Within DFT (PBEsol), orthorhombic Al3Cu2PtCo2 (Pmm2, no. 25) is found to have a volume of 12 Å³ per atom. Within r2SCAN meta-GGA, IrRu5 (Cmmm) is found to have a volume of 14 Å³ per atom. Within r2SCAN meta-GGA, orthorhombic Al6Ag2NiMo (Amm2, no. 38) is found to have a volume of 15 Å³ per atom. orthorhombic CSe2 (Cmce, no. 64) was studied in rVV10, where its volume equals 27 Å³ per atom. Within HSE06 hybrid DFT, orthorhombic ZnBeGe2N4 (Aem2, no. 39) is found to have a volume of 10 Å³ per atom. rhombohedral Cd6PbTe7 (R3m, no. 160) was studied in PET-OMat-S (machine-learned potential), where its volume equals 38 Å³ per atom. tetragonal NiBa2P2 (I4/mmm, no. 139) was studied in r2SCAN meta-GGA, where its volume equals 32 Å³ per atom. As measured, C4H5N3O2 (P1) at ambient pressure has a volume of 9.69 Å³/atom (105 K, diffraction). C4H5N3O2 (P1) (at 6 GPa) was studied in rVV10, where its volume equals 8 Å³ per atom. Experimentally, Sn (I41/amd) has a volume of 27.05 Å³/atom (diffraction). Within DFT (PBEsol), rhombohedral Sn (R-3m, no. 166) is found to have a volume of 26 Å³ per atom. rhombohedral Al2SbBi (R-3m, no. 166) was studied in PET-OMat-S (machine-learned potential), where its volume equals 25 Å³ per atom. Within SevenNet-0 (machine-learned potential), La4Ni8AgPtSb6 (I-42m) is found to have a volume of 20 Å³ per atom. monoclinic C7H6Bi2 (P21, no. 4) was studied in HSE06+D3, where its volume equals 15 Å³ per atom. As measured, C10H8N2S (P-1) at ambient pressure has a volume of 10.49 Å³/atom (120 K, diffraction). triclinic C10H8N2S (P-1, no. 2) (at 1.5 gigapascals) was studied in r2SCAN+D3(BJ), where its volume equals 9 Å³ per atom. Tl3ClBr2 (P-3m1) was studied in HSEsol+SOC, where its volume equals 34 Å³ per atom. rhombohedral Ga4CdP4S (R3m, no. 160) (+0.75% biaxial strain parallel to (10-10)) was studied in PET-OMAD-S (machine-learned potential), where its volume equals 21 Å³ per atom. When FeSi2 (P4/mmm) is measured, the volume is 12.88 Å³/atom (diffraction). Within HISS, hexagonal FeSi2 (P6/mmm, no. 191) is found to have a volume of 14 Å³ per atom. In the lab, C6H18BGaO (P21/c) at ambient pressure shows a volume of 9.26 Å³/atom (190 K, diffraction). Within HSE06+D3, monoclinic C6H18BGaO (P21/c, no. 14) (at 1 gigapascals) is found to have a volume of 8 Å³ per atom. trigonal Cd3MgSSe3 (P3m1, no. 156) was studied in SevenNet-0 (machine-learned potential), where its volume equals 28 Å³ per atom. Within r2SCAN+D3(BJ), rhombohedral PtSnHfSe6 (R3, no. 146) (at 2 gigapascals) is found to have a volume of 23 Å³ per atom. CdTaNi2 (P4/mmm) was studied in mBEEF, where its volume equals 15 Å³ per atom. Within rev-vdW-DF2, Ta2GaCl6 (C2/m) (-0.5% biaxial strain in the (001) plane) is found to have a volume of 23 Å³ per atom. Within r2SCAN meta-GGA, monoclinic Cu2PtAg (P2/c, no. 13) (+1% biaxial strain parallel to (001)) is found to have a volume of 14 Å³ per atom. Within SevenNet-l3i5 (machine-learned potential), orthorhombic BiAl2IrO8 (Cmmm, no. 65) is found to have a volume of 11 Å³ per atom. orthorhombic MgHgSeTe (Pmn21, no. 31) was studied in DFT (PBEsol), where its volume equals 30 Å³ per atom. Within DFT (PBEsol), NbAlMo6 (P4/mmm) is found to have a volume of 15 Å³ per atom. Experimentally, SrSnO3 (Pnma) has a volume of 13.13 Å³/atom (diffraction). Within r2SCAN meta-GGA, orthorhombic SrSnO3 (Pnma) is found to have a volume of 13 Å³ per atom. Sr6TaO8 (Fm-3m) (-1% biaxial strain in the (001) plane) was studied in MS-PBEl, where its volume equals 18 Å³ per atom. orthorhombic In3As2Sb (Immm, no. 71) (+3% biaxial strain parallel to (001)) was studied in r2SCAN meta-GGA, where its volume equals 26 Å³ per atom. rhombohedral FeLa2MgSe6 (R-3, no. 148) was studied in r2SCAN meta-GGA (remark: doubtful), where its volume equals 25 Å³ per atom. Experiment gives SiO2 (P3221) a volume of 12.56 Å³/atom (298 K, diffraction). tetragonal SiO2 (I41/amd, no. 141) was studied in DFT (PBEsol), where its volume equals 9 Å³ per atom. As measured, NbN (Fm-3m) at ambient pressure has a volume of 10.52 Å³/atom (diffraction). Within r2SCAN meta-GGA, epsilon-NbN (P63/mmc, no. 194) (at 3 gigapascals) is found to have a volume of 11 Å³ per atom. In experiments on C6H14N8NiO2 (P21/c) at ambient pressure, the volume is 8.97 Å³/atom (100 K, diffraction). Within rVV10, monoclinic C6H14N8NiO2 (P21/c, no. 14) (at 8 gigapascals) is found to have a volume of 7 Å³ per atom.